Calculated properties

Task: estimate the GAM result for MgSe (magnesium selenide) [No. 136] (+0.8% biaxial strain in the (100) plane).
Answer: static dielectric constant 7.5

Task: estimate the vdW-DF3-opt1 result for Rb$_2$SiF$_2$Cl$_4$ [No. 12].
Answer: average volume per atom 23.4 Å³ per atom

Q: What does DFT-r2SCAN give for Ac$_2$Cs$_2$SeS$_3$ [No. 6]?
A: The ρ$_{calc}$ is 5.130 g/cm^3, the mean distance to the closest neighbouring atom is 3.176 angstrom, the a-axis lattice constant is 7.821 angstrom, the cell parameter along the b axis is 4.516 angstrom, the length of lattice vector c is 8.606 angstrom and the conventional-cell β is 107.7 deg.

Q: What does DFT-PBEsol give for the Y-Pd-Mg compound Y$_3$PdMg$_2$ [No. 123] (remark: without LO-TO splitting)?
A: The top zone-centre optical mode is 233 1/cm.

Q: What does DFT-r2SCAN give for V$_2$Ta$_2$CN [No. 156]?
A: The near-Fermi-level density of states (DOS, window half-width ≈ 0.2 eV) is 0.432 states/eV per atom, the ħω_p (directional average) is 4.291 eV, the unscreened plasma energy in the basal plane is 4.131 eV, the ħω_p,c is 4.593 eV, the directionally averaged resistivity–mean free path product is 12.81 10⁻¹⁶ Ω m² and the in-plane ρ$_0$ × λ (⊥ c) is 13.20 10⁻¹⁶ Ω m².

Task: estimate the DFT-r2SCAN result for Sc$_2$AlN$_3$ (scandium aluminum nitride) [No. 12] (+2.25% shear strain between [010] and [100]).
Answer: strain energy per atom 2.311 meV per atom and shearing stress 3.162 GPa

Q: What does DFT-PBEsol give for SrNiSn$_2$Si (strontium nickel tin silicide) [No. 107]?
A: The elastic tensor component C$_{33}$ is 124.6 GPa, the elastic tensor component C$_{44}$ is 43.32 GPa, the ν (Hill average) is 0.277, the aggregate compressional wave velocity V$_P$ is 4.464 km s⁻¹, the transverse acoustic velocity v$_T$ in polycrystalline form is 2.478 km s⁻¹ and the Debye temperature derived from elastic moduli is 295.9 K.

Q: What does rMS-RPBEl give for the Zn-Pt-In compound ZnPt$_2$In [No. 25]?
A: The average volume per atom is 16.0 Å³ per atom.

Task: estimate the DFT-r2SCAN result for Pb4Se2STe [Cm] (+1% uniaxial strain along [001]).
Answer: average volume per atom 30.1 Å³ per atom

In experiments on Ca3NBi (Pm-3m), the volume is 23.36 Å³/atom (diffraction).
Task: estimate the DFT (LDA) result for antiperovskite Ca$_3$NBi [No. 221].
Answer: average volume per atom 22.0 Å³ per atom

Q: What does PET-OMat-S (machine-learned potential) give for Sc$_4$Au$_4$SnGe$_3$ (scandium gold tin germanide) [No. 215]?
A: The formation enthalpy is -0.71 eV atom⁻¹.

As measured, unstrained MoNiO4 (C2/m) has an ordered moment of 1.45 μB (for Ni, 1.5 K, neutron powder diffraction).
Task: estimate the DFT-HSE06 result for wolframite-type MoNiO$_4$ (+2.4% uniaxial strain along [100]) (remark: not the ground state).
Answer: highest spin moment of any atom 1.752 μB, strain energy per atom 3.158 meV per atom and longitudinal stress in uniaxial tension (+) or compression (−) 4.031 GPa

Q: What does DFT-r2SCAN give for ZrFeRhGa [F-43m] (+1.5% biaxial strain in the (001) plane)?
A: The average volume per atom is 14.8 Å³ per atom.

Task: estimate the DFT-PBEsol result for InGa5TlSb7 [R3m].
Answer: bulk modulus B$_0$ 47 GPa

Q: What does evGW0@r2SCAN give for AgBaI$_2$Br [No. 5]?
A: The calculated minimum vertical band gap is 4.827 eV.

Task: estimate the LAK result for ZnCd$_5$S$_4$Te$_2$ [No. 156] (remark: doubtful: it includes the strain energy of another functional's geometry).
Answer: formation enthalpy -0.77 eV atom⁻¹

Task: estimate the DFT-PBEsol result for the La-Ni-Al compound LaNi$_4$Al [No. 65].
Answer: near-Fermi-level density of states (DOS, window half-width ≈ 0.2 eV) 0.467 states/eV per atom, ħω_p (directional average) 3.280 eV and directionally averaged resistivity–mean free path product 19.84 10⁻¹⁶ Ω m²

Q: What does MACE-MPA-0 (machine-learned potential) give for the Hf-Zr-Cu compound HfZrCu [No. 129]?
A: The formation enthalpy is -0.15 eV atom⁻¹.

Q: What does DFT-r2SCAN give for the Mg-Ga compound Mg$_7$Ga [No. 187]?
A: The near-Fermi-level density of states (DOS, window half-width ≈ 0.2 eV) is 0.389 states/eV per atom.

Task: estimate the PBEsol+DMFT result for CuGaW$_2$O$_6$ (copper gallium tungsten oxide) [No. 146] (-0.8% biaxial strain in the (0001) plane).
Answer: largest screened d-shell local moment in the paramagnetic phase 0.000 μB, max. instantaneous d moment 0.221 μB and quasiparticle mass renormalization 1.000

Q: What does DFT-HSE06 give for Ca2ScRuO6 [Fm-3m] (remark: not the ground state)?
A: The highest spin moment of any atom is 1.822 μB.

Q: What does DFT-PBEsol give for BiYNa$_2$Te$_3$Se [No. 6] (-1% biaxial strain in the (010) plane)?
A: The average volume per atom is 29.6 Å³ per atom.

Task: estimate the DFT-PBEsol result for Ca$_6$Se$_3$TeS$_2$ [No. 12] (remark: without LO-TO splitting).
Answer: top zone-centre optical mode 255 1/cm

Task: estimate the SOGGA result for the Ta-W-Co compound Ta$_3$W$_2$Co [No. 123].
Answer: average volume per atom 15.6 Å³ per atom